compound, symmetry, case, theory, remark, result, measured
monoclinic Zn4MnSe5, Cm, -, r2SCAN and PBEsol+U, -, static permittivity 10.1, -
hexagonal LiCdBO3, -, -, r²SCAN, -, energy above hull 0.0 meV/atom; cohesive energy 5.04 eV/atom; density 4.56 g/cm³, "density 4.5 g/cm³ (hexagonal, single crystal)"
orthorhombic Ba4MnRuO8, Cmmm, Ba 3d5/2 photoelectron line, r2SCAN+U, -, binding energy from the valence band top 777.64 eV, -
MgZnSe2, Pmn21, -, r2SCAN+rVV10 and r2SCAN, -, strongest infrared line 289 cm-1; strongest infrared line's intensity 202 km/mol; total infrared intensity 919 km/mol; highest polar longitudinal frequency 331 cm-1, -
tetragonal La3Ta2N6, I4/mmm, -, r²SCAN, -, volume 15.2 Å³ per atom, "volume 15.38 Å³/atom (293 K, diffraction)"
Ba5LaO6, C2/m, -, r²SCAN, -, rms displacement along one axis at 0 K (Ba) 0.038 Å; rms displacement along one axis at 0 K (La) 0.034 Å; rms displacement along one axis at 0 K (O) 0.068 Å, -
orthorhombic Sr3Ga2N4, Pnna, at a temperature of 600 K, r²SCAN, -, frequency below which heat is carried (50%) 53 cm-1; frequency below which heat is carried (90%) 267 cm-1, -
orthorhombic W2C, Pbcn, -, PBEsol + spin-orbit coupling, -, superconducting temperature at other mu star (0.10) 7.4 K; superconducting temperature at other mu star (0.16) 4.1 K, -
Nd3SbO7, Cmcm, -, r²SCAN, has imaginary modes; without LO-TO splitting, top optical phonon 758 cm⁻¹, -
monoclinic La2ScCrS6, P21/c, -, r²SCAN, -, mean on site force constant (La) 109 N/m; mean on site force constant (Sc) 135 N/m; mean on site force constant (Cr) 160 N/m; mean on site force constant (S) 110 N/m, -
Ruddlesden–Popper Sr3Ti2O7, I4/mmm, Ti 2p3/2 core level, HSE, -, binding energy from the valence band top 455.37 eV, -
rhombohedral LuCuO2, R-3m, negative charge carriers (e⁻), r2SCAN + spin-orbit coupling, -, Seebeck coefficient at 600 K (doping 1e+18 per cm³) -565 μV/K; Seebeck coefficient at 600 K (doping 1e+19 per cm³) -370 μV/K; Seebeck coefficient at 600 K (doping 1e+20 per cm³) -196 μV/K; Seebeck coefficient at 600 K (doping 1e+21 per cm³) -104 μV/K, -
D023 Pd3In, -, -, r²SCAN, -, resistivity at 300 K (a) 8.3 μΩ cm; resistivity at 300 K (c) 9.4 μΩ cm, -
Zn3MoN4, Pmn21, -, r²SCAN, -, energy above hull 0.0 meV/atom; cohesive energy 4.01 eV/atom; density 5.97 g/cm³, -
rhombohedral Gd6BiO12, R-3, at a temperature of 300 K, r²SCAN, -, frequency below which heat is carried in 100 nm grains (50%) 69 cm-1; frequency below which heat is carried in 100 nm grains (90%) 159 cm-1, -
trigonal Bi2In2Te5, P-3m1, at a temperature of 300 K, r2SCAN+rVV10, -, cubic forces at classical thermal displacements percent of harmonic 26; four phonon percent of heat carrying phonons scattering 26; tunnelling percent of conductivity 19, -
InGaAs2, I-42d, -, r2SCAN+rVV10, -, mean linear thermal expansion (1000 K) 6.4 ppm/K; mean linear thermal expansion (1300 K) 6.4 ppm/K, -
monoclinic ordered Sr0.25Ca0.75SnO3, Pm, -, r²SCAN, signs depend on the cell's orientation, electrons' part of the Pockels coefficient (r11) -0.08 pm/V; electrons' part of the Pockels coefficient (r62) 0.01 pm/V; electrons' part of the Pockels coefficient (r51) 0.05 pm/V; electrons' part of the Pockels coefficient (r42) 0.09 pm/V; electrons' part of the Pockels coefficient (r31) 0.01 pm/V; electrons' part of the Pockels coefficient (r53) 0.01 pm/V, -
murdochite-type Ni6MnO8, -, -, r2SCAN+U and HSE06, -, static permittivity 10.6, -
tetragonal RbTlH2Cl4, I422, -, r2SCAN+rVV10, has imaginary modes; without LO-TO splitting, top optical phonon 855 cm⁻¹, -
monoclinic CePO4, P21/c, -, r2SCAN+U, without LO-TO splitting, top optical phonon 1087 cm⁻¹, "highest zone-centre phonon 1091 cm⁻¹ (monoclinic (monazite type), powder, infrared spectroscopy)"
tetragonal ordered Mg0.4Cd0.2Zn0.4Te, I-4m2, -, r2SCAN+rVV10 and r2SCAN, -, electron Frohlich coupling 0.394; electron polaron binding 11 meV; electron polaron mass 0.16 m_e; hole Frohlich coupling 0.804; hole polaron binding 22 meV; hole polaron mass 0.63 m_e, -
BaSO4, Pnma, electrons, HSE06 + spin-orbit coupling, -, Seebeck coefficient at 600 K (doping 1e+18 per cm³) -491 μV/K; Seebeck coefficient at 600 K (doping 1e+19 per cm³) -296 μV/K; Seebeck coefficient at 600 K (doping 1e+20 per cm³) -124 μV/K; Seebeck coefficient at 600 K (doping 1e+21 per cm³) -64 μV/K, -
tetragonal TiFe4Si3, P4/mmm, at a temperature of 600 K, r²SCAN, -, lattice thermal conductivity within one 100 nm grain (a) 17 W/(m K); lattice thermal conductivity within one 100 nm grain (b) 17 W/(m K); lattice thermal conductivity within one 100 nm grain (c) 16 W/(m K), -
hexagonal ordered W0.75Mo0.25Te0.5Se1.5, P-6m2, at a temperature of 600 K, r2SCAN+rVV10, -, cubic forces at classical thermal displacements percent of harmonic 18; four phonon percent of heat carrying phonons scattering 5; tunnelling percent of conductivity 0.00, -
monoclinic CaMnSi2O6, C2/c, -, r2SCAN+U, -, "rms displacement at 298 K (Si, a) 0.063 Å; rms displacement at 298 K (Si, b) 0.069 Å; rms displacement at 298 K (Si, c) 0.063 Å; rms displacement at 298 K (O, a) 0.083 Å; rms displacement at 298 K (O, b) 0.088 Å; rms displacement at 298 K (O, c) 0.082 Å", -
cubic Sr3P2, Ia-3, at a temperature of 300 K, r2SCAN+rVV10, -, lattice thermal conductivity 2.7 W/(m K); isotopically pure lattice thermal conductivity 3.0 W/(m K); lattice thermal conductivity in 100 nm grains 1.7 W/(m K); lattice thermal diffusivity 2.5 mm²/s; isochoric heat capacity 1.10 MJ/(m³ K); heat capacity weighted anharmonic linewidth percent of frequency 1.3, -
orthorhombic Rb2Li5B7O14, Ama2, -, r²SCAN, -, electron Frohlich coupling 3.24; electron polaron binding 201 meV; electron polaron mass 1.2 m_e; hole Frohlich coupling 14.5; mean longitudinal polar phonon 59 meV, -
monoclinic LiInW2O8, C2/c, -, r²SCAN, -, mean on site force constant (Li) 35 N/m; mean on site force constant (In) 249 N/m; mean on site force constant (W) 771 N/m; mean on site force constant (O) 265 N/m, -
tetragonal K5La4Si4O16F, I-4, at a temperature of 600 K, r²SCAN, -, lattice thermal conductivity within one 100 nm grain (a) 1.1 W/(m K); lattice thermal conductivity within one 100 nm grain (b) 1.1 W/(m K); lattice thermal conductivity within one 100 nm grain (c) 1.2 W/(m K), -
brannerite-type MgV2O6, -, valence-band holes, r2SCAN + spin-orbit coupling, -, highest power factor over relaxation time (300 K) 25 ×10¹⁰ W/(m K² s); highest power factor over relaxation time (600 K) 44 ×10¹⁰ W/(m K² s); highest power factor over relaxation time (900 K) 50 ×10¹⁰ W/(m K² s), -
Bi2Se2S, Immm, -, HSE06 + spin-orbit coupling, -, undoped conductivity over relaxation time (300 K) 0.20 ×10¹⁸ per Ω m s; undoped conductivity over relaxation time (600 K) 1.7 ×10¹⁸ per Ω m s; undoped conductivity over relaxation time (900 K) 5.1 ×10¹⁸ per Ω m s, -